First-principles data

Q: What does HSE give for Ra2VO3F3 (Cm)?
A: The computed band gap is 4.9 eV.

Task: estimate the r2SCAN+rVV10 result for NaInTe2O6 (Pbca, #61).
Answer: computed band gap 3.5 eV

Task: estimate the r²SCAN result for Eu3Cu2P2N (I4/mmm).
Answer: computed band gap 0.0 eV

Task: estimate the r2SCAN+rVV10 result for CuLaCl4 (I4_1/a, #88).
Answer: computed band gap 2.2 eV

Task: estimate the r2SCAN+D4 result for P2BrCl7 (P2_1, #4).
Answer: computed band gap 2.4 eV

Q: What does HSE give for TiZnCu2S4 (I-4, #82)?
A: The computed band gap is 1.8 eV.

Task: estimate the HSE result for Cs2PaF7 (C2/c).
Answer: computed band gap 6.3 eV

Task: estimate the G0W0 with spin-orbit coupling result for vacancy-ordered double perovskite PdK2Br6.
Answer: computed band gap 1.9 eV

Q: What does HSE give for NaCu3S2 (P-42m)?
A: The computed band gap is 1.7 eV.

Task: estimate the r2SCAN+rVV10 result for Rb2SnO2 (P212121).
Answer: computed band gap 2.5 eV

Q: What does GW (G0W0@HSE06) give for Ba3K2S6 (Pmm2, #25) (start: HSE06)?
A: The computed band gap is 3.6 eV.

Task: estimate the HSE result for Sr3Cr2W2O12 (P-4m2).
Answer: computed band gap 2.9 eV

Task: estimate the r2SCAN+U result for VO (R-3m).
Answer: computed band gap 1.9 eV

Q: What does r²SCAN give for LaZn (Pnma)?
A: The computed band gap is 0.0 eV.
Experiment gives LaZn (B2, Pm-3m) a band gap of 0 eV (a metal, no gap).

Q: What does HSE give for Ga2BO3F3 (P321, #150)?
A: The computed band gap is 6.3 eV.

Task: estimate the r2SCAN+rVV10 result for Ru3La8I4 (R-3m, #166).
Answer: computed band gap 0.0 eV

Q: What does DD-RSH-CAM with spin-orbit coupling give for LiGe2N3 (Cmc2_1, #36)?
A: The computed band gap is 5.1 eV.
As measured, it has an optical gap of 3.9 eV (at room temperature, by diffuse reflectance, on a powder).

Q: What does HSEsol give for Cs4Sb2I3Cl9 (P4/nmm, #129)?
A: The computed band gap is 0.8 eV.

Q: What does r2SCAN+U give for LiV4O8 (Pm)?
A: The computed band gap is 0.3 eV.

Q: What does an optimally tuned hybrid with spin-orbit coupling give for SrB2O3F2 (P2_1, #4)?
A: The computed band gap is 11.0 eV.

Task: estimate the HSE result for VAg3O4 (C2/c, #15).
Answer: computed band gap 2.1 eV

Task: estimate the HSE result for HgYCsTe3 (Cmcm, #63).
Answer: computed band gap 1.7 eV

Task: estimate the r2SCAN+rVV10 result for K3GdF6 (P21/c).
Answer: computed band gap 6.3 eV

Task: estimate the G0W0 with spin-orbit coupling result for NaLuHf2O6 (R3).
Answer: computed band gap 6.9 eV